SiH<sub>3</sub>BrClF in Pnma by PET-MAD-S 1.6+D3(BJ) (machine-learned potential) -> atomic volume 19.3 Å^3/atom
C<sub>8</sub>H<sub>2</sub>F<sub>4</sub>O<sub>4</sub> in C2/m, under 4.5 GPa by PET-MAD-S 1.6+D3(BJ) (machine-learned potential) -> atomic volume 9.7 Å^3/atom
Nb<sub>3</sub>Mo<sub>13</sub> in Amm2, -2.4% biaxial strain parallel to (001) by r²SCAN+D3(BJ) -> atomic volume 15.4 Å^3/atom
Ta<sub>2</sub>FeSi<sub>2</sub> in P4/mbm, under 8 GPa by PET-OMat-S (machine-learned potential) -> atomic volume 13.8 Å^3/atom
TiPdGe in P-62m by PET-OMat-S (machine-learned potential) -> atomic volume 15.9 Å^3/atom [experimental value: volume = 15.52 Å³/atom (293 K, diffraction)]
Ti<sub>2</sub>NbWC<sub>3</sub> in Cm, -1.2% biaxial strain parallel to (001) by PBEsol -> atomic volume 11.2 Å^3/atom
Cu<sub>2</sub>Li<sub>2</sub>MoO<sub>4</sub> in C2/m by r2SCAN -> atomic volume 9.9 Å^3/atom
Hf2CoNiSi4 in Pm by HSE06 -> atomic volume 13.8 Å^3/atom
Nb<sub>2</sub>Ni<sub>2</sub>Zn<sub>3</sub> in C2/m, under uniaxial strain of +2% in the [010] direction by r2SCAN -> atomic volume 14.1 Å^3/atom
Ti<sub>3</sub>GaN<sub>2</sub> in P6<sub>3</sub>/mmc, under 7.5 GPa by PBEsol -> atomic volume 11.1 Å^3/atom
InGaSe3 in P63/mmc by optB88-vdW -> atomic volume 26.2 Å^3/atom
ZrNiSi<sub>3</sub> in Cmmm, under 12 GPa by HSE06 -> atomic volume 13.9 Å^3/atom
KMg<sub>4</sub>PAs<sub>2</sub> in P4/mmm by PBEsol -> atomic volume 24.3 Å^3/atom
CaInI<sub>3</sub> in R3m by PBEsol -> atomic volume 45.5 Å^3/atom
IrMn<sub>8</sub> in I4/mmm by HSE06 (remark: not the ground state; doubtful) -> atomic volume 10.8 Å^3/atom
Ta<sub>4</sub>Pt<sub>5</sub>Pd in P4/mmm, under uniaxial strain of +3% in the [100] direction by r2SCAN -> atomic volume 16.2 Å^3/atom
CuGa<sub>2</sub>PS<sub>2</sub> in I-4m2, under uniaxial strain of +4.5% in the [001] direction by AM05 -> atomic volume 19.3 Å^3/atom
InBPAs in Pmn21 by MACE-MPA-0 (machine-learned potential) -> atomic volume 19.6 Å^3/atom
Fe<sub>2</sub>InSi in P4/mmm by r2SCAN (remark: doubtful: it relaxed to a cell whose proportions differ from the given one's by over 8%) -> atomic volume 13.7 Å^3/atom
ZrNbMo<sub>2</sub>Cr<sub>4</sub>C<sub>4</sub> in I4mm, under 2.5 GPa by r2SCAN -> atomic volume 11.4 Å^3/atom
Cu<sub>2</sub>CdSiSe<sub>2</sub>Te<sub>2</sub> in C2 by PBEsol -> atomic volume 24.5 Å^3/atom
Ag<sub>5</sub>Pd<sub>3</sub>Al in Imm2 by CHGNet 0.3.0 (machine-learned potential) -> atomic volume 16.7 Å^3/atom
tetragonal TaRu, under 4 GPa by r2SCAN -> atomic volume 15.6 Å^3/atom [experimental value: TaRu (P4/mmm) at ambient pressure: volume = 15.79 Å³/atom (diffraction)]
HfTa<sub>2</sub>S<sub>2</sub>Se<sub>4</sub> in P3m1 by r²SCAN+D3(BJ) -> atomic volume 22.7 Å^3/atom